Simulation summary

## SnPb₅S₄Se₂ (P1), ε_biax = +0.5% in the (001) plane
DFT-PBEsol results
cell volume per atom: 26.5 Å3/atom

## AuCu3-type YTl3 (Pm-3m)
DFT-PBE results
cell volume per atom: 27.3 Å3/atom
measured: volume 25.63 Å³/atom (diffraction)

## chalcopyrite-type NaPN₂, ε_biax = -1.6% in the (001) plane
DFT-PBE results
cell volume per atom: 11.0 Å3/atom
measured: unstrained NaPN2 (I-42d): volume 10.78 Å³/atom (diffraction)

## cadmium tin oxide (Cd₂SnO₄) (Pbam)
DFT-PBEsol results
cell volume per atom: 12.7 Å3/atom
measured: volume 12.51 Å³/atom (diffraction)

## AgNO₂ (Imm2)
PET-MAD-S 1.6+D3(BJ) (machine-learned potential) results
cell volume per atom: 13.0 Å3/atom
measured: volume 14.10 Å³/atom (diffraction)

## wurtzite ZnO (P6₃mc), ε_biax = -1.5% in the (0001) plane
Tersoff (force field) results
cell volume per atom: 11.6 Å3/atom
measured: unstrained ZnO (P63mc): volume 11.90 Å³/atom (293 K, diffraction)

## CrSeO4 (C2/c)
DFT-PBEsol results
cell volume per atom: 15.4 Å3/atom

## magnesium titanium cobalt carbide (MgTiCo₆C₂) (P4/mmm)
DFT-PBEsol results
cell volume per atom: 10.4 Å3/atom